Calculated properties

DFT (r2SCAN) predicts that Rb2Li2HfSe4 (space group C222) has a calculated direct band gap of 3.07 eV.

hybrid DFT (HSE06) gives CaB$_3$C$_4$N (space group #187) a calculated direct band gap of 2.28 eV, a crystal density of 2.15 g/cc and an energy relative to the most stable decomposition products of 22 meV per atom.

hybrid DFT (HSE06) gives silicon dicarbodiimide (space group #224) a calculated direct band gap of 5.56 eV.

hybrid DFT (HSE06) gives AgTmGe$_2$S$_4$ (space group #6) (remark: 4f levels left out) a calculated direct band gap of 0.84 eV.

r2SCAN+rVV10 gives Rb$_4$InP$_2$I (space group #166) a calculated direct band gap of 1.69 eV.

rev-vdW-DF2 predicts that montroydite (HgO) (space group Pnma) has a calculated direct band gap of 1.53 eV.

hybrid DFT (HSE06) predicts that Na$_6$MgCl$_8$ Suzuki phase has a calculated direct band gap of 6.66 eV.

In experiments on K2PdC2 (P-3m1), the smallest direct gap is 2.55 eV (powder, diffuse reflectance). hybrid DFT (HSE06) predicts that K$_2$PdC$_2$ (space group #164) has a calculated direct band gap of 2.31 eV.

hybrid DFT (HSE06) predicts that Tl2O (space group P42/mnm) has a calculated direct band gap of 1.15 eV.

hybrid DFT (HSE06) predicts that Na2Te5 (space group P-1) has a calculated direct band gap of 0.67 eV.

r2SCAN+rVV10 predicts that PtGeSe (space group #29) has a calculated direct band gap of 1.24 eV.

hybrid DFT (HSE06) gives In2GeI4 (space group Pbam) a calculated direct band gap of 2.44 eV.

DFT (r2SCAN) predicts that CsCdSb (space group #198) has a calculated direct band gap of 1.09 eV.

hybrid DFT (HSE06) predicts that rubidium tin tribromide (space group #161) has a calculated direct band gap of 2.72 eV.

DFT (r2SCAN) gives MgHfN$_2$ (space group #166) a calculated direct band gap of 2.77 eV.

hybrid DFT (HSE06) predicts that KTa(BO$_3$)$_2$ (space group #148) has a calculated direct band gap of 5.17 eV, a crystal density of 4.37 g/cc and an energy relative to the most stable decomposition products of 10 meV per atom.

hybrid DFT (HSE06) predicts that ZnGe$_2$Se$_3$ (space group #160) has a calculated direct band gap of 1.62 eV.

hybrid DFT (HSE06) gives LuScS3 (space group R3c) a calculated direct band gap of 3.14 eV.

hybrid DFT (HSE06) gives BaMg$_2$V$_2$O$_8$ (space group #142) a calculated direct band gap of 5.27 eV.

r2SCAN+rVV10 gives Na$_3$VOS$_3$ (space group #160) a calculated direct band gap of 1.31 eV.

DFT (r2SCAN) predicts that MgCoN (space group #187) has a calculated direct band gap of 0.43 eV.

hybrid DFT (HSE06) gives BaSrIn$_4$P$_4$ (space group #164) a calculated direct band gap of 0.81 eV.

As measured, Ba2OTe (P4/nmm) has an optical gap of 3.0 eV (approximate value). hybrid DFT (HSE06) gives Ba$_2$OTe (space group #129) a calculated direct band gap of 2.64 eV.

hybrid DFT (HSE06) gives CaSnS$_2$ (space group #141) a calculated direct band gap of 0.99 eV.

hybrid DFT (HSE06) predicts that HgPdCl$_6$ (space group #148) has a calculated direct band gap of 1.98 eV.

hybrid DFT (HSE06) gives Pr3Al5O12 (space group Ia-3d) (remark: 4f levels left out) a calculated direct band gap of 5.27 eV.

hybrid DFT (HSE06) gives SrCaPb (space group Pnma) a calculated direct band gap of 0.63 eV, a crystal density of 5.15 g/cc and an energy relative to the most stable decomposition products of -32 meV per atom.

DFT (r2SCAN) predicts that SrHgS$_2$ (space group #58) has a calculated direct band gap of 2.91 eV.

hybrid DFT (HSE06) predicts that ScAsP4 (space group P21/m) has a calculated direct band gap of 1.04 eV and a crystal density of 3.53 g/cc.

hybrid DFT (HSE06) gives LuInO$_2$ (space group #160) a calculated direct band gap of 1.45 eV.

DFT (r2SCAN) gives AlSbO4 (space group Cmmm) a calculated direct band gap of 2.70 eV.

In experiments on SbI3 (R-3), the band gap is 2.3 eV. hybrid DFT (HSE06) gives antimony(III) iodide (space group #194) a calculated direct band gap of 2.78 eV.